With PBE+D3(BJ), we obtain for an atomically thin sheet of monoclinic La2C2IBr (Cm, monoclinic) (2 ML) a mean distance to the nearest neighbour of 2.321 Å, a height between the outermost atoms of 17.53 Å and a mean spacing of the layers of 10.37 Å. Calculations on the neutral N vacancy (V_N) (site 5 of 6) in monoclinic Sn2Ge3SiN8 (Cm, monoclinic) (periodic cell with 28 atoms) with TPSS yield a calculated widest gap near the Fermi level of 0.303 eV and a calculated gap between filled and empty levels of 0.000 eV. Calculations on a Cd substitutional on Mn (Cd_Mn) (site 1 of 2) in hausmannite (trimanganese tetraoxide) (substituted fraction x = 1/12) with HSE03 (remark: not the ground state) yield a calculated widest gap near the Fermi level of 1.763 eV, a calculated gap between filled and empty levels of 1.763 eV, a net spin moment of the cell of 47 μB and a largest spin moment on one atom of 4.516 μB. With PET-OMAD-S (machine-learned potential), we obtain for an atomically thin sheet of MoSnHfS6 a highest zone-centre vibration of the computed cell of 330.1 cm⁻¹. Calculations on orthorhombic SnRbCsBrCl5 (Imm2, orthorhombic) with TPSS (remark: doubtful: it includes the strain energy of another functional's geometry) yield a formation energy of -1.5 eV per atom. As measured, Cs2WCl6 (Fm-3m) has a = 10.27 Å (K2PtCl6 type, X-ray powder diffraction). With DFT-r2SCAN, we obtain for vacancy-ordered double perovskite cesium hexachlorotungstate(IV) a lattice constant a of 10.29 Å, a density of 4.044 g/cm³, a mean distance to the nearest neighbour of 2.660 Å and a shortest distance between two atoms of 2.380 Å. Calculations on trigonal TiSi3C4 (P3m1, trigonal) with PET-OMAD-S+D3(BJ) (machine-learned potential) (remark: without LO-TO splitting) yield a highest zone-center phonon of 873 cm⁻¹. Calculations on the (100) surface of PtIrGeSi (Pmn21) (3.6 Å film) with DFT-PBE yield a work function of 4.7 eV. Calculations on hexagonal Ta2AsP (P-6m2, hexagonal) with DFT-PBEsol yield a formation energy of -0.8 eV per atom. With DFT-r2SCAN, we obtain for a neutral Al vacancy in TiNbAlC (P-3m1) (32-atom cell) a density of states within about 0.4 eV of the Fermi level of 0.425 states/eV per atom. With DFT-PBE, we obtain for monoclinic SnHfO4 (C2/m, monoclinic) a formation energy of -2.6 eV per atom. Calculations on an atomically thin sheet of trigonal Ge2SbScSe5 (P3m1, trigonal) (1-layer) with r2SCAN+rVV10 (remark: doubtful) yield an electron affinity of 4.1 eV. When bulk SrB6 (cubic hexaboride (CaB6 type), Pm-3m) is measured, the band gap is 1.0 eV (20 K, ARPES). With SCAN, we obtain for the cubic strontium hexaboride (110) surface (Pm-3m, cubic) (14.8 Å thick film) a calculated band gap of 0.0 eV. Calculations on neutral interstitial Br (Br_i) in hexagonal K3Cl2Br (P-6m2, hexagonal) (periodic cell with 24 atoms) with DFT-PBE yield a largest shift of a host atom of 2.789 Å. With DFT (LDA), we obtain for a neutral In-on-Ga antisite (next to 1 As and 3 P) in In2Ga2P3As (R3m) (32-atom cell) a calculated gap between filled and empty levels of 0.101 eV. With DFT (LDA), we obtain for the tetragonal Ga2NiPt (110) surface (P4/mmm, tetragonal) (6.4 Å thick film) a work function of 4.9 eV.